{"compound": "rock-salt TiN", "experiment": "bulk modulus 292 GPa", "method": "HSE06+D3", "bulk modulus B [GPa]": 338}
{"compound": "monoclinic Tl2TeI6", "space_group": "P21/c", "experiment": "a = 7.765, b = 8.174, c = 13.756 Å (X-ray powder diffraction, on the paper's own axes)", "method": "revPBE", "remark": "it relaxed far from the starting structure", "a [Å]": 8.334, "unit cell dimension b [Å]": 10.055, "unit cell dimension c [Å]": 14.709, "∠(a, c) [deg]": 126.02}
{"compound": "LiGdF4", "space_group": "I41/a", "experiment": "bulk modulus 76 GPa (Birch-Murnaghan fit)", "method": "revPBE", "bulk modulus B [GPa]": 67}
{"compound": "inverse spinel CoFe2O4", "space_group": "Imma", "experiment": "CoFe2O4 (Fd-3m): Poisson's ratio 0.307 (polycrystal, 95% dense, ultrasonic longitudinal and transverse speeds)", "method": "PBE+U", "shear modulus of a randomly oriented polycrystal [GPa]": 64.2, "Young's modulus (isotropic average) [GPa]": 171, "effective isotropic Poisson ratio": 0.332}
{"compound": "tetragonal LaNiO2", "space_group": "P4/mmm", "method": "r2SCAN+D4", "volume per atom [Å³ per atom]": 13.0}
{"compound": "monoclinic K3GdF6", "space_group": "P21/c", "method": "r2SCAN+D3", "calculated smallest direct gap [eV]": 6.50}
{"compound": "β-AgI", "experiment": "band gap 2.8 eV (wurtzite, 300 K)", "method": "MS2", "calculated smallest direct gap [eV]": 1.66}
{"compound": "hexagonal Laves phase TaFe2", "experiment": "a = 4.852, c = 7.896 Å (MgZn2 type (C14))", "method": "vdW-DF-cx", "a [Å]": 4.704, "unit cell dimension c [Å]": 7.750}
{"compound": "cubic ZnS", "experiment": "zone-centre LO phonon 350.5 cm⁻¹ (zincblende)", "method": "revPBE+D3", "maximum Gamma-point phonon wavenumber with the LO-TO correction [1/cm]": 348, "LO(Γ) frequency [1/cm]": 348}
{"compound": "α-Li3BO3", "method": "revPBE+D3", "E_f [eV per atom]": -2.30}
{"compound": "brucite Mg(OH)2", "space_group": "P-3m1", "experiment": "formation enthalpy -924.3 kJ/mol (at 298 K)", "method": "r2SCAN+D4", "E_f [eV per atom]": -1.90}
{"compound": "zinc-blende AlAs", "space_group": "F-43m", "experiment": "refractive index 3 (at 900 nm)", "method": "HSEsol", "remark": "of the electrons alone, at long wavelengths", "refractive index (RI)": 2.86, "double refraction": 0.000}
{"compound": "triclinic CuWO4", "experiment": "volume 11.02 Å³/atom (diffraction)", "method": "r2SCAN meta-GGA", "remark": "in a magnetic state that probably isn't this functional's lowest, since another run in it finds one of lower formation energy", "volume per atom [Å³ per atom]": 11.2}
{"compound": "Re2C", "space_group": "P63/mmc", "experiment": "bulk modulus 405 GPa (powder XRD under compression)", "method": "r2SCAN meta-GGA", "bulk modulus B [GPa]": 428}
{"compound": "B27 FeB", "experiment": "a = 5.51, b = 2.95, c = 4.06 Å (powder, room-temperature XRD, on the paper's own axes)", "method": "r2SCAN meta-GGA", "a [Å]": 5.487, "unit cell dimension b [Å]": 2.927, "unit cell dimension c [Å]": 4.048}
{"compound": "hexagonal Mo5Ge3", "space_group": "P63/mcm", "method": "r2SCAN meta-GGA", "unit cell dimension c [Å]": 5.114}
{"compound": "stibiocolumbite (NbSbO4)", "method": "r2SCAN meta-GGA", "electronic part of the relative permittivity (εel)": 5.63}
{"compound": "CuAl2-type FeGe2", "experiment": "a = 5.89, c = 4.936 Å (4.2 K, neutron powder diffraction)", "method": "vdW-DF2", "a [Å]": 6.167, "unit cell dimension c [Å]": 5.145}
{"compound": "BiTaO4", "space_group": "Pnna", "method": "HSEsol", "remark": "of the electrons alone, at long wavelengths", "refractive index (RI)": 2.25, "double refraction": 0.0600}
{"compound": "stibnite Sb2S3", "experiment": "bulk modulus 26.9 GPa", "method": "PBE0", "bulk modulus B [GPa]": 17}
{"compound": "orthorhombic IrGe", "space_group": "Pnma", "system": "on the r2SCAN structure", "experiment": "formation enthalpy -66.2 kJ/mol (by direct synthesis calorimetry)", "method": "RPA", "E_f [eV per atom]": -0.32}
{"compound": "zinc-blende BN", "experiment": "highest zone-centre phonon 1055 cm⁻¹ (zinc blende, UV Raman)", "method": "PET-OMat, harmonic, on a structure that the potential relaxed and DFT didn't", "remark": "without LO-TO splitting", "highest phonon wavenumber at q = 0 (without LO–TO splitting) [1/cm]": 1010}
{"compound": "orthorhombic LaRh", "space_group": "Cmcm", "method": "optB86b-vdW", "volume per atom [Å³ per atom]": 23.2}
{"compound": "m-LaVO4", "experiment": "highest zone-centre phonon 882 cm⁻¹ (single crystal, polarized Raman)", "method": "AM05", "remark": "without LO-TO splitting", "highest phonon wavenumber at q = 0 (without LO–TO splitting) [1/cm]": 884}
{"compound": "AlB2-type MnB2", "space_group": "P6/mmm", "experiment": "saturation moment per atom 0.0633 μB (AlB2 type)", "method": "r2SCANh", "remark": "in its own antiferromagnetic order", "magnetic moment [Bohr magnetons per atom]": 0.00}
{"compound": "Mg7Si4O14(OH)2", "space_group": "C2", "method": "r2SCAN meta-GGA", "remark": "in the model cell's axes, which needn't be the real crystal's", "C11 [GPa]": 267, "C12 [GPa]": 67.3, "C13 [GPa]": 89.3, "C33 [GPa]": 292, "C44 [GPa]": 93.0, "C66 [GPa]": 87.9}
{"compound": "Sr-åkermanite (Sr2MgSi2O7)", "space_group": "P-421m", "experiment": "a = 8.01, c = 5.164 Å (powder X-ray diffraction)", "method": "BEEF-vdW", "a [Å]": 8.110, "unit cell dimension c [Å]": 5.244}
{"compound": "orthorhombic Pb2(VO)3(SeO3)5", "space_group": "Pnma", "method": "DFT-LDA", "remark": "in its own antiferromagnetic order", "magnetic moment [Bohr magnetons per atom]": 0.00}
{"compound": "antifluorite Rb2O", "method": "DFT-LDA", "calculated band gap Eg [eV]": 1.58}
{"compound": "cubic Ag2WO4", "experiment": "band gap 3.21 eV (powder, diffuse reflectance)", "method": "DFT (PBEsol)", "calculated smallest direct gap [eV]": 1.48}
{"compound": "OsAl2", "space_group": "I4/mmm", "method": "r2SCAN+D3", "E_f [eV per atom]": -0.65}
{"compound": "X2 phase Y2SiO5", "system": "on the r2SCAN structure", "experiment": "refractive index 1.8 (monoclinic C, single crystal)", "method": "r2SCAN with independent particles and HSE06's gap, at long wavelengths", "refractive index (RI)": 1.78, "double refraction": 0.0232}